Computed values

face-centered cubic niobium / DFT-LDA / average vF 5.247 10⁵ m/s
SnWO5 [Amm2], -1% biaxial strain in the (010) plane / HSE03 / calculated Eg (direct) 1.518 eV
K2TlIn [F-43m, #216] / PET-OMat-S (machine-learned potential) / polycrystalline longitudinal elastic wave velocity vl 1.926 km s⁻¹ / transverse sound velocity vt of the polycrystalline aggregate 0.821 km s⁻¹ / elastic Debye temperature θD 84.53 K
WSSe [P-3m1] / rSCAN / calculated electronic band gap 0.83 eV [expt.: WSSe (P3m1): optical gap 1.9 eV (film, 1 layer, 0 K, photoluminescence)]
tin carbide [F-43m, #216], on the lattice of WC / GGA-PBE / average nearest-neighbor distance ⟨dNN⟩ 2.036 Å / avg. NN distance at the Sn site (4 neighbors) 2.036 Å
CdI2-type FeBr2 [P-3m1], +2% uniaxial strain along [11-20], other dimensions held / rev-vdW-DF2 / calculated electronic band gap 0.00 eV
Ga2SeS [P63mc] / DFT-LDA / calculated electronic band gap 1.10 eV
SiGe5 [I-4m2, #119], at 1.5 GPa / HSE06@PBE / calculated Eg (direct) 0.964 eV
TiSiC2 [P3m1, #156] / PW91 (remark: doubtful: it includes the strain energy of another functional's geometry) / E_f -0.21 eV per atom
LaPIn2O6 [P-3m1, #164] / MACE-MPA-0+D3(BJ) (machine-learned potential) (remark: without LO-TO splitting) / maximum zone-center phonon frequency (no LO-TO splitting) 567 cm-1
GaAl5N6 [Pm, #6] / GGA-PBE (remark: doubtful) / orientationally averaged effective hole mass (harmonic average) 0.650 m_0
HfPtNi2Si4 [Pm, #6] / SevenNet-l3i5 (machine-learned potential) (remark: doubtful: it relaxed to a cell whose proportions differ from the given one's by over 8%) / E_f -0.54 eV per atom
RuNi [Pm-3m, #221] / DFT-LDA / volume per atom 11.7 Å³ per atom
In3PAs2 [P3m1, #156], +2% uniaxial strain along [0001], other dimensions held / GFN1-xTB (tight binding) / strain energy per atom 3.062 meV/atom / uniaxial stress σ (positive in tension) 1.782 GPa
InB2AlP4 [Amm2], +2% uniaxial strain along [001] / PET-MAD-S 1.6+D3(BJ) (machine-learned potential) / volume per atom 16.7 Å³ per atom
Li2SbOF5 [P31, #144], -1.6% biaxial strain in the (0001) plane / HSE06@PBE / calculated electronic band gap 4.47 eV